Computed values

| crystal | symmetry | case | theory | remark | result | experimental value |
|---|---|---|---|---|---|---|
| Pu2Rh2In | P4/mbm | [100] axis strained uniaxially by +1.6% | PBEsol | - | c-axis lattice parameter 3.643 angstrom; theoretical density 13.28 g/cm^3; average distance from each atom to its closest neighbor 2.781 angstrom; distance from plutonium to the closest atom in its first coordination shell 2.759 angstrom; distance from plutonium to the furthest atom in its first coordination sphere 2.942 angstrom; mean lateral strain ε_lat -0.628 % | - |
| stillwellite-type lead borophosphate | - | biaxial ε_∥ = +1.2%, (10-10) plane | r2SCAN | - | c-axis lattice parameter 6.963 angstrom; theoretical density 5.655 g/cm^3; average distance from each atom to its closest neighbor 1.621 angstrom; distance from phosphorus to the closest atom in its first coordination shell 1.504 angstrom; distance from phosphorus to the furthest atom in its first coordination sphere 1.586 angstrom; strain component in the direction normal to (10-10) -0.842 % | unstrained PbBPO5 (P3121): a = 6.851, c = 6.821 Å (diffraction) |
| Sc2Bi2TeSe | P4mm | biaxial ε_∥ = +2%, (100) plane | r2SCAN | - | c-axis lattice parameter 8.906 angstrom; theoretical density 7.395 g/cm^3; average distance from each atom to its closest neighbor 2.917 angstrom; distance from tellurium to the closest atom in its first coordination shell 2.901 angstrom; distance from tellurium to the furthest atom in its first coordination sphere 3.073 angstrom; strain component in the direction normal to (100) -2.071 % | - |
| CoNiP | P4/nmm | -1.5% biaxial strain in the (100) plane | r2SCAN | - | c-axis lattice parameter 5.588 angstrom; theoretical density 7.833 g/cm^3; average distance from each atom to its closest neighbor 2.121 angstrom; distance from nickel to the closest atom in its first coordination shell 2.213 angstrom; distance from nickel to the furthest atom in its first coordination sphere 2.375 angstrom; strain component in the direction normal to (100) 1.591 % | - |
| Hf6CrSn2 | P-62m | +3.6% biaxial strain in the (10-10) plane | r2SCAN | - | c-axis lattice parameter 3.613 angstrom; theoretical density 11.65 g/cm^3; average distance from each atom to its closest neighbor 2.797 angstrom; distance from chromium to the closest atom in its first coordination shell 2.575 angstrom; distance from chromium to the furthest atom in its first coordination sphere 2.652 angstrom; strain component in the direction normal to (10-10) -3.732 % | - |
| V4Co5Sb5 | I-4 | biaxial ε_∥ = -1%, (100) plane | r2SCAN | - | c-axis lattice parameter 5.690 angstrom; theoretical density 7.947 g/cm^3; average distance from each atom to its closest neighbor 2.388 angstrom; distance from vanadium to the closest atom in its first coordination shell 2.329 angstrom; distance from vanadium to the furthest atom in its first coordination sphere 2.494 angstrom; strain component in the direction normal to (100) 0.817 % | - |
| CaCoGa6 | P4/mmm | - | r2SCAN | doubtful | c-axis lattice parameter 8.237 angstrom | - |
| ScPd2Ni | P4/mmm | ferromagnetic (100) sheets with alternating magnetization | PBEsol | - | c-axis lattice parameter 3.906 angstrom; theoretical density 9.156 g/cm^3; average distance from each atom to its closest neighbor 2.712 angstrom | - |
| Sr3Ta2O8 | R-3m | [1-100] axis strained uniaxially by +1% | r2SCAN | - | c-axis lattice parameter 20.09 angstrom; theoretical density 6.048 g/cm^3; average distance from each atom to its closest neighbor 1.993 angstrom; distance from oxygen to the closest atom in its first coordination shell 1.836 angstrom; distance from oxygen to the furthest atom in its first coordination sphere 1.863 angstrom; mean lateral strain ε_lat -0.258 % | - |
| CuNi2IO6 | R3 | - | PBEsol | doubtful: the cells may be in different spin or electronic states, so their differences needn't come from the stated change | c-axis lattice parameter 13.28 angstrom | - |
| Ag7Zr6F31 | R-3 | -1% uniaxial strain along [11-20] | HSE06 | - | c-axis lattice parameter 9.939 angstrom; theoretical density 5.590 g/cm^3; average distance from each atom to its closest neighbor 2.169 angstrom; distance from silver to the closest atom in its first coordination shell 2.463 angstrom; distance from silver to the furthest atom in its first coordination sphere 3.177 angstrom; mean lateral strain ε_lat 0.375 % | unstrained Ag7Zr6F31 (R-3): a = 14.009, c = 9.79 Å (diffraction) |
| C32H34N2O2S2 | P-1 | at 1.5 GPa | r2SCAN+D3(BJ) | - | c-axis lattice parameter 15.41 angstrom; theoretical density 1.533 g/cm^3; average distance from each atom to its closest neighbor 1.163 angstrom; distance from nitrogen to the closest atom in its first coordination shell 1.380 angstrom; distance from nitrogen to the furthest atom in its first coordination sphere 1.444 angstrom; ΔV/V_0 -8.874 % | C32H34N2O2S2 (P-1): a = 5.055, b = 8.317, c = 16.473 Å (single crystal, 173 K, single-crystal X-ray diffraction, on the paper's own axes) |
| ErLa2O4Cl | P4/mmm | - | PBEsol | not the ground state; doubtful: the run may have ended in a false, metastable or unconverged electronic or spin state | c-axis lattice parameter 9.031 angstrom | - |
| ScPd2Ga4 | R-3m | +2% uniaxial strain along [11-20] | r2SCAN | - | c-axis lattice parameter 21.32 angstrom; theoretical density 7.597 g/cm^3; average distance from each atom to its closest neighbor 2.583 angstrom; distance from gallium to the closest atom in its first coordination shell 2.544 angstrom; distance from gallium to the furthest atom in its first coordination sphere 3.014 angstrom; mean lateral strain ε_lat -0.673 % | - |
| NbMo3Co3 | P-6m2 | [11-20] axis strained uniaxially by -0.75% | r2SCAN | - | c-axis lattice parameter 4.762 angstrom; theoretical density 9.885 g/cm^3; average distance from each atom to its closest neighbor 2.457 angstrom; distance from niobium to the closest atom in its first coordination shell 2.744 angstrom; distance from niobium to the furthest atom in its first coordination sphere 3.002 angstrom; mean lateral strain ε_lat 0.213 % | - |
| khatyrkite (Al2Cu) | - | biaxial ε_∥ = -2.4%, (100) plane | r2SCAN | - | c-axis lattice parameter 4.697 angstrom; theoretical density 4.654 g/cm^3; average distance from each atom to its closest neighbor 2.471 angstrom; distance from copper to the closest atom in its first coordination shell 2.349 angstrom; distance from copper to the furthest atom in its first coordination sphere 2.545 angstrom; strain component in the direction normal to (100) 1.884 % | unstrained Al2Cu (khatyrkite, I4/mcm): density 4.42 g/cm³ (calculated from X-ray cell, natural crystal with minor Zn); unstrained Al2Cu (θ, tetragonal, I4/mcm): a = 6.054, c = 4.894 Å |
| scheelite SrWO4 | I41/a | -2.4% biaxial strain in the (110) plane | HSE06 | - | c-axis lattice parameter 11.71 angstrom; theoretical density 6.424 g/cm^3; average distance from each atom to its closest neighbor 1.909 angstrom; distance from strontium to the closest atom in its first coordination shell 2.542 angstrom; distance from strontium to the furthest atom in its first coordination sphere 2.676 angstrom; strain component in the direction normal to (110) 2.135 % | unstrained SrWO4 (scheelite, I41/a): density 6.35 g/cm³ (calculated from X-ray cell); unstrained SrWO4 (tetragonal, I41/a): a = 5.4, c = 11.9 Å |
| nickel disulfide | R-3m | - | rVV10 | doubtful | c-axis lattice parameter 16.23 angstrom | - |
| PtAlIn | P4/nmm | [100] axis strained uniaxially by +2.25% | r2SCAN | - | c-axis lattice parameter 6.199 angstrom; theoretical density 9.533 g/cm^3; average distance from each atom to its closest neighbor 2.623 angstrom; distance from aluminum to the closest atom in its first coordination shell 2.537 angstrom; distance from aluminum to the furthest atom in its first coordination sphere 2.569 angstrom; mean lateral strain ε_lat -0.789 % | - |
| HfRuI6 | P-31m | - | r2SCAN+rVV10 | - | c-axis lattice parameter 6.460 angstrom; theoretical density 6.034 g/cm^3; average distance from each atom to its closest neighbor 2.742 angstrom | - |
| In4C3 | R-3m | [11-20] axis strained uniaxially by +3% | r2SCAN | - | c-axis lattice parameter 29.16 angstrom; theoretical density 6.830 g/cm^3; average distance from each atom to its closest neighbor 2.237 angstrom; distance from carbon to the closest atom in its first coordination shell 2.204 angstrom; distance from carbon to the furthest atom in its first coordination sphere 2.496 angstrom; mean lateral strain ε_lat -0.871 % | - |
| Ti2Co3Ni2Al3 | P4mm | [100] axis strained uniaxially by +3% | PBEsol | - | c-axis lattice parameter 14.65 angstrom; theoretical density 6.481 g/cm^3; average distance from each atom to its closest neighbor 2.487 angstrom; distance from nickel to the closest atom in its first coordination shell 2.476 angstrom; distance from nickel to the furthest atom in its first coordination sphere 2.920 angstrom; mean lateral strain ε_lat -1.125 % | - |
| PdNi3GeSi3 | R3 | [11-20] axis strained uniaxially by -2% | r2SCAN | - | c-axis lattice parameter 8.243 angstrom; theoretical density 7.412 g/cm^3; average distance from each atom to its closest neighbor 2.376 angstrom; distance from palladium to the closest atom in its first coordination shell 2.456 angstrom; distance from palladium to the furthest atom in its first coordination sphere 2.932 angstrom; mean lateral strain ε_lat 0.843 % | - |
| La3TiSb5 | P63/mcm | -1% uniaxial strain along [11-20] | r2SCAN | - | c-axis lattice parameter 6.305 angstrom; theoretical density 7.075 g/cm^3; average distance from each atom to its closest neighbor 3.040 angstrom; distance from antimony to the closest atom in its first coordination shell 2.850 angstrom; distance from antimony to the furthest atom in its first coordination sphere 3.584 angstrom | unstrained La3TiSb5 (P63/mcm): c = 6.278 Å (295 K, powder X-ray diffraction) |